DFT results

At the DFT (r2SCAN) level, rock-salt YAs (space group Fm-3m) (-3% biaxial strain in the (001) plane) (remark: doubtful) shows an ω<sub>p</sub> (basal plane) of 2.133 eV. As measured, BP (F-43m) has a smallest direct gap of 4.25 eV (film, photo- and electroreflectance). According to hybrid DFT (HSE06), zinc-blende BP (space group F-43m) has a calculated minimum direct band gap of 4.374 eV. At the DFT (PBEsol) level, WTa (space group P4/nmm, #129) (2 + 2 superlattice) shows a DOS within ~0.4 eV of E<sub>F</sub> of 0.625 states/eV per atom, an orientationally averaged unscreened plasma frequency of 7.643 eV, an ω<sub>p</sub> (basal plane) of 7.786 eV, a bare c-axis plasma frequency ω<sub>p</sub>,c of 7.348 eV, a directionally averaged resistivity–mean free path product of 7.146 10⁻¹⁶ Ω m² and a ρ<sub>0λ</sub> within the basal plane of 6.867 10⁻¹⁶ Ω m². At the DFT (PBEsol) level, Pt<sub>2</sub>Ti (space group Cmmm, #65) shows a Θ<sub>D</sub> (elastic) of 345.6 K.